DFT results

GGA-PBE gives tetragonal Pb2Cd [I4/mmm] (keeping the Pb2In lattice) an average Fermi velocity of 10.58 10⁵ m/s. GGA-PBE gives trigonal ZnS [P3m1] (-3% biaxial strain parallel to (0001)) an effective mass of electrons of 0.19 mₑ. In the lab, unstrained ZnS (phase not stated) shows an electron mass of 0.27 m_e (300 K, zincblende and wurtzite not distinguished). GGA-PBE gives orthorhombic ordered Hf0.5Ti0.5Ge [Cmmm] (remark: doubtful) an average Fermi velocity of 4.104 10⁵ m/s. GW (G0W0 from PBE) gives Al2PAs [P-4m2] a calculated electronic band gap of 1.9 eV. HSE predicts that 2H-SiC [P63mc] (at 15 GPa) has a calculated electronic band gap of 3.2 eV. In experiments on SiC (2H, P63mc) at ambient pressure, the band gap is 3.2 eV. r²SCAN gives CuPt-ordered Ga2AsSb [R3m] (-2.25% biaxial strain in the (0001) plane) an out-of-plane strain ε_⊥ for the (0001) orientation of 1.021 %. GGA-PBEsol gives PbMgSeTe [R3m] (at 2 GPa) a cell volume per atom of 26 Å³/atom. PET-OMAD-S (machine-learned potential) predicts that trigonal Hf2ZrBC2 [P3m1] has a C44 of 164.0 GPa. r2SCAN+D3(BJ) predicts that tetragonal ordered Ga0.75Al0.25As [P-4m2] ((001) biaxial strain, ε_∥ = +2%, ε_⊥ = 0) (remark: without LO-TO splitting) has a maximum zone-center phonon frequency (no LO-TO splitting) of 372 cm^-1. SCAN gives CoAl3 [Pm-3m] (+2.4% uniaxial strain along [111]) (remark: doubtful) an average Fermi velocity of 5.841 10⁵ m/s. r²SCAN predicts that tetragonal ordered GaSn0.75Ge0.25 [I-42m] has a formation energy from the elements of 0.2 eV per atom. GGA-PBEsol predicts that layered LiCoO2 [R-3m] (+1.5% uniaxial strain along [0001]) has an average lateral strain of -0.225 %. PET-OMat-S (machine-learned potential) gives trigonal ZrSiGe2 [P3m1] a C44 of 44.62 GPa and a Poisson's ratio ν_H in the Hill approximation of 0.390. PET-MAD-S 1.6 (machine-learned potential) predicts that rhombohedral Zr6CN3 [R3] has a cell volume per atom of 15 Å³/atom. RPBE gives cubic TlBi [Pm-3m] an electronic density of states near the Fermi level (within about 0.2 eV) of 0.545 states/eV per atom and an average Fermi velocity of 11.68 10⁵ m/s. MACE-MPA-0+D3(BJ) (machine-learned potential) predicts that stannite Cu2HgSnSe4 [I-42m] (+1.5% shear strain between [001] and [110]) has a total energy per atom referenced to zero strain of 0.399 meV/atom and a shearing stress of 0.352 GPa. rigid-ion Morse (force field) predicts that trigonal ordered Mg0.25Zn0.75O [P3m1] (+1.2% biaxial strain parallel to (0001)) has a total energy per atom referenced to zero strain of 1.697 meV/atom and an avg. in-plane stress (+ = tension) of 1.833 GPa. GFN1-xTB (tight binding) gives InP an arithmetic mean of the Voigt and Reuss shear moduli of 25.82 GPa, a Hill Young's modulus E_H of 68.76 GPa, a C11 of 91.23 GPa, a C12 of 56.44 GPa, a C44 of 33.64 GPa and a Poisson's ratio ν_H in the Hill approximation of 0.332. Measurements on it find a shear modulus of 34.3 GPa (isotropic average of measured elastic constants), a Young's modulus of 86 GPa, a C11 of 102.2 GPa (single crystal, 298 K), a C12 of 56.1 GPa (zincblende, 300 K), a C44 of 46 GPa (cubic ZnS structure) and a Poisson's ratio of 0.36. PET-OMAD-S (machine-learned potential) gives trigonal Rb5Hg3 [P3m1] a formation energy from the elements of -0.1 eV per atom. r2SCAN+D3(BJ) predicts that rhombohedral Hg4BeSeTe4 [R3m] has a formation energy from the elements of -0.2 eV per atom. GGA-PBEsol predicts that monoclinic ordered Sc0.5Al0.5N [C2/m] ((010) biaxial strain, ε_∥ = +1.6%, ε_⊥ = 0) has a total energy per atom referenced to zero strain of 8.510 meV/atom and an avg. in-plane stress (+ = tension) of 8.389 GPa. r²SCAN gives hexagonal LiHgB12 [P6/mmm] (keeping the LiHgC12 lattice) (remark: doubtful: it relaxed to a cell whose proportions differ from the given one's by over 8%) an electronic density of states near the Fermi level (within about 0.4 eV) of 0.366 states/eV per atom. GGA-PBE predicts that Pb3SnSe4 [P4/mmm] (+2.4% uniaxial strain along [110], other dimensions held) has a total energy per atom referenced to zero strain of 5.332 meV/atom and a tension-positive uniaxial stress of 2.358 GPa. PET-MAD-S 1.6 (machine-learned potential) predicts that orthorhombic CoNi3Si8 [Cmmm] (ε_[010] = +3%, uniaxial) has a total energy per atom referenced to zero strain of 5.964 meV/atom and a tension-positive uniaxial stress of 4.879 GPa. rigid-ion Morse (force field) predicts that rhombohedral ordered Ba0.5Sr0.5O [R-3m] (-3% biaxial strain parallel to (0001)) has a cell volume per atom of 18 Å³/atom. r²SCAN predicts that cubic IrCo3 [Pm-3m] has a net magnetic moment μ of 1.7 μB per atom. r²SCAN gives trigonal HfMoN2 [P-3m1] (remark: doubtful) an electronic density of states near the Fermi level (within about 0.2 eV) of 0.241 states/eV per atom. DFT-LDA gives tetragonal ordered Mg0.2Zn0.8S [I-4m2] a hole effective mass (harmonic mean over directions) of 0.404 mₑ, an arithmetic mean of the Voigt and Reuss shear moduli of 32.12 GPa, a Hill Young's modulus E_H of 85.01 GPa, a C11 of 134.7 GPa and a C12 of 39.09 GPa. GGA-PBE gives a sheet of InSe (+4% uniaxial strain along a shortest lattice vector, other dimensions held) an effective mass of electrons of 0.39 mₑ. HSE06@PBE gives monoclinic Ga3AlB2N6 [Cm] (external pressure of 12 GPa) a calculated electronic band gap of 4.4 eV. PET-OMat-S (machine-learned potential) predicts that Hf2ZrMoN4 [P2/m] has a cell volume per atom of 11 Å³/atom. rev-vdW-DF2 gives hexagonal ordered InSe0.5S0.5 [P-6m2] (+1% biaxial strain parallel to (0001)) a cell volume per atom of 29 Å³/atom.